Compound  Space group  System  observed  Theory  Result
Os4CdB4Pb  Cmmm, No. 65  at the lattice parameters of Fe4CdB4Pb  -  DFT-PBE  average nearest-neighbor distance 2.155 Å; average Os-site bond length (6 nearest neighbors) 2.241 Å
NiPtFe  I4mm, No. 107  -  -  PET-OMat-S (machine-learned potential)  mean atomic volume 13.0 Å³ per atom
cubic perovskite barium tin oxide  -  -  smallest direct gap 3.57 eV (cubic perovskite, single crystal, 300 K, STEM-EELS)  DFT-PBE  theoretical minimum direct energy gap 0.971 eV
tungsten hexachloride  Im-3m, No. 229  +0.5% isotropic strain within the (001) plane  unstrained WCl6 (R-3): density 3.52 g/cm³ (288 to 298 K)  r2SCAN+rVV10  density 2.743 g/cc; average nearest-neighbor distance 2.290 Å; shortest W nearest-neighbour distance 2.289 Å; longest W bond length in the first coordination shell 2.290 Å; relative change in the (001) interplanar spacing 0.047 %
ruthenium monosilicide  F-43m, No. 216  -  RuSi (P213): band gap 0.26 eV (electrical transport)  HSE06@PBE  theoretical Eg 0.40 eV
Cu2MnZrF8  I-4  -  -  PBE+U  a-axis length 5.437 Å; cell parameter along the c axis 10.22 Å
Zn4MgS5  R3m, No. 160  at 4 gigapascals  -  DFT (LDA)  hole effective mass (harmonic mean over directions) 0.439 m_e
Zn6S5Se  P3m1, No. 156  -  -  r2SCAN0  theoretical Eg 3.63 eV